Calculated properties

formula & space group & system & theory & remark & result & lab value \\
\hline
W$_3$MoSe$_8$ & P$\bar{6}$m2, hexagonal & uniaxial strain ∥ [1$\bar{1}$00]: +0.75% & rev-vdW-DF2 & - & length of lattice vector a 3.320 Å; unit-cell parameter c 26.11 Å; ρ$_{calc}$ 8.559 g/cm^3; average distance from each atom to its closest neighbor 2.544 Å; shortest W–X distance (X in the first shell) 2.546 Å; longest W–neighbour distance in the first coordination sphere 2.552 Å & - \\
WRuIr$_2$O$_8$ & Pmmm, orthorhombic & - & DFT (PBE) & - & length of lattice vector a 3.126 Å; lattice parameter b 6.482 Å; unit-cell parameter c 6.562 Å; ρ$_{calc}$ 9.956 g/cm^3; average distance from each atom to its closest neighbor 1.981 Å & - \\
Ac2ZnSn & Fm-3m & - & r2SCAN meta-GGA & - & length of lattice vector a 8.034 Å; ρ$_{calc}$ 8.175 g/cm^3; average distance from each atom to its closest neighbor 3.479 Å; shortest Sn–X distance (X in the first shell) 3.479 Å; longest Sn–neighbour distance in the first coordination sphere 3.479 Å & - \\
Mg$_5$HgSTe$_2$Se$_3$ & Cm, monoclinic & -1.2% biaxial strain parallel to (100) & DFT (PBEsol) & - & length of lattice vector a 16.02 Å; lattice parameter b 4.263 Å; unit-cell parameter c 10.10 Å; ρ$_{calc}$ 4.212 g/cm^3; average distance from each atom to its closest neighbor 2.576 Å; shortest S–X distance (X in the first shell) 2.493 Å & - \\
Hf$_3$ZrS$_8$ & C2/m, monoclinic & - & PBE+D3(BJ) & - & length of lattice vector a 23.81 Å; lattice parameter b 3.609 Å; unit-cell parameter c 6.246 Å; ρ$_{calc}$ 5.662 g/cm^3; average distance from each atom to its closest neighbor 2.537 Å; β (conventional cell) 105.2 degrees & - \\
HfSn2S6 & C2/m & at 1.5 GPa & PBE+D3(BJ) & - & length of lattice vector a 12.84 Å; lattice parameter b 3.619 Å; unit-cell parameter c 8.535 Å; ρ$_{calc}$ 5.228 g/cm^3; average distance from each atom to its closest neighbor 2.550 Å; shortest S–X distance (X in the first shell) 2.535 Å & - \\
TiSn2S3Se3 & P3m1 & -1.6% uniaxial strain along [1-100] & PBE+D3(BJ) & - & length of lattice vector a 3.621 Å; unit-cell parameter c 17.64 Å; ρ$_{calc}$ 5.077 g/cm^3; mean transverse normal strain 0.425 % & - \\
Ge$_2$Si & Pm, monoclinic & - & r2SCAN meta-GGA & - & length of lattice vector a 5.575 Å; lattice parameter b 3.955 Å; unit-cell parameter c 11.86 Å; ρ$_{calc}$ 4.404 g/cm^3; average distance from each atom to its closest neighbor 2.400 Å; β (conventional cell) 90.01 degrees & - \\
IrCo & R$\bar{3}$m, rhombohedral & -1.6% biaxial strain parallel to (0001) & DFT (PBEsol) & - & length of lattice vector a 2.593 Å; unit-cell parameter c 12.52 Å; ρ$_{calc}$ 17.17 g/cm^3; average distance from each atom to its closest neighbor 2.567 Å; shortest Ir–X distance (X in the first shell) 2.567 Å; longest Ir–neighbour distance in the first coordination sphere 2.593 Å & - \\
BN & Fmm2, orthorhombic & - & rev-vdW-DF2 & - & length of lattice vector a 2.512 Å; lattice parameter b 6.558 Å; unit-cell parameter c 4.344 Å; ρ$_{calc}$ 2.303 g/cm^3; average distance from each atom to its closest neighbor 1.449 Å; shortest N–X distance (X in the first shell) 1.449 Å & BN (cubic, F-43m): density 3.47 g/cm³ (298 K) \\
PtPdSe$_4$ & P2$_1$/c, monoclinic & - & rev-vdW-DF2 & - & length of lattice vector a 7.800 Å; lattice parameter b 5.785 Å; unit-cell parameter c 5.922 Å; ρ$_{calc}$ 7.674 g/cm^3; average distance from each atom to its closest neighbor 2.448 Å; β (conventional cell) 91.14 degrees & - \\
Ba$_2$FeNbO$_6$ & P4/mmm, tetragonal & uniaxial strain ∥ [001]: +1.2% & r2SCAN meta-GGA & not the ground state & length of lattice vector a 4.022 Å; unit-cell parameter c 8.367 Å; ρ$_{calc}$ 6.371 g/cm^3; average distance from each atom to its closest neighbor 2.152 Å; shortest Nb–X distance (X in the first shell) 1.968 Å; longest Nb–neighbour distance in the first coordination sphere 2.011 Å & - \\
Hg7SeSTe5 & Cm & - & DFT-LDA & - & length of lattice vector a 19.34 Å; lattice parameter b 4.476 Å; unit-cell parameter c 10.93 Å; ρ$_{calc}$ 8.138 g/cm^3; average distance from each atom to its closest neighbor 2.684 Å; β (conventional cell) 111.7 degrees & - \\
Ti$_2$HfCN$_2$ & P3m1, trigonal & -3% biaxial strain parallel to (11$\bar{2}$0) & DFT (PBEsol) & - & length of lattice vector a 3.028 Å; unit-cell parameter c 7.260 Å; ρ$_{calc}$ 8.842 g/cm^3; average distance from each atom to its closest neighbor 2.088 Å; shortest C–X distance (X in the first shell) 2.089 Å; longest C–neighbour distance in the first coordination sphere 2.202 Å & - \\
TaNbC$_2$ & R$\bar{3}$m, rhombohedral & -1% biaxial strain parallel to (0001) & DFT-LDA & - & length of lattice vector a 3.098 Å; unit-cell parameter c 15.47 Å; ρ$_{calc}$ 11.54 g/cm^3; average distance from each atom to its closest neighbor 2.201 Å; shortest Ta–X distance (X in the first shell) 2.197 Å; longest Ta–neighbour distance in the first coordination sphere 2.197 Å & - \\
Pb4SnSe5 & I4/mmm & -0.8% uniaxial strain along [001] & DFT (PBE) & - & length of lattice vector a 4.380 Å; unit-cell parameter c 30.70 Å; ρ$_{calc}$ 7.571 g/cm^3; average distance from each atom to its closest neighbor 3.050 Å; shortest Se–X distance (X in the first shell) 3.013 Å; longest Se–neighbour distance in the first coordination sphere 3.114 Å & - \\
Hf$_3$NbO$_8$ & P$\bar{4}$m2, tetragonal & -0.8% biaxial strain parallel to (110) & r2SCAN meta-GGA & - & length of lattice vector a 3.551 Å; unit-cell parameter c 10.19 Å; ρ$_{calc}$ 9.773 g/cm^3; average distance from each atom to its closest neighbor 2.046 Å; shortest Nb–X distance (X in the first shell) 2.034 Å; longest Nb–neighbour distance in the first coordination sphere 2.034 Å & - \\
ZrTi$_2$Cr$_2$N$_5$ & R3m, rhombohedral & uniaxial strain ∥ [0001]: +2% & DFT (PBE) & - & length of lattice vector a 3.045 Å; unit-cell parameter c 36.86 Å; ρ$_{calc}$ 6.076 g/cm^3; average distance from each atom to its closest neighbor 2.122 Å; shortest Cr–X distance (X in the first shell) 2.088 Å; longest Cr–neighbour distance in the first coordination sphere 2.114 Å & - \\
Ni$_3$Cu$_3$Sn$_2$ & Pm, monoclinic & uniaxial strain ∥ [001]: -1.5% & DFT (PBEsol) & - & length of lattice vector a 5.273 Å; lattice parameter b 4.264 Å; unit-cell parameter c 5.242 Å; ρ$_{calc}$ 9.664 g/cm^3; average distance from each atom to its closest neighbor 2.532 Å; shortest Ni–X distance (X in the first shell) 2.515 Å & - \\
Mg-Mn-Ni-Cu compound MgMnNi2Cu2 & Cmc21 & - & DFT (PBE) & - & length of lattice vector a 4.876 Å; lattice parameter b 8.329 Å; unit-cell parameter c 7.771 Å & - \\
Zr3Al3C5 & P63/mmc & - & DFT (PBEsol) & - & length of lattice vector a 3.334 Å; unit-cell parameter c 27.46 Å; ρ$_{calc}$ 5.209 g/cm^3; average distance from each atom to its closest neighbor 2.137 Å & a = 3.347, c = 27.642 Å (powder, X-ray diffraction), density 5.02 g/cm³ (ceramic) \\
Na$_3$AgNiO$_3$ & Cc, monoclinic & - & PBE+U & - & length of lattice vector a 11.53 Å; lattice parameter b 5.470 Å; unit-cell parameter c 8.268 Å; β (conventional cell) 109.1 degrees & - \\
Cs$_2$SnBrClI$_4$ & I4mm, tetragonal & +1.5% biaxial strain parallel to (001) & r2SCAN meta-GGA & - & length of lattice vector a 8.356 Å; unit-cell parameter c 11.19 Å; ρ$_{calc}$ 4.284 g/cm^3; average distance from each atom to its closest neighbor 3.026 Å; shortest Br–X distance (X in the first shell) 2.648 Å; longest Br–neighbour distance in the first coordination sphere 2.648 Å & - \\
Si$_4$C & Cm, monoclinic & - & r2SCAN meta-GGA & - & length of lattice vector a 6.111 Å; lattice parameter b 3.528 Å; unit-cell parameter c 14.90 Å; ρ$_{calc}$ 2.595 g/cm^3; average distance from each atom to its closest neighbor 2.093 Å; β (conventional cell) 97.85 degrees & - \\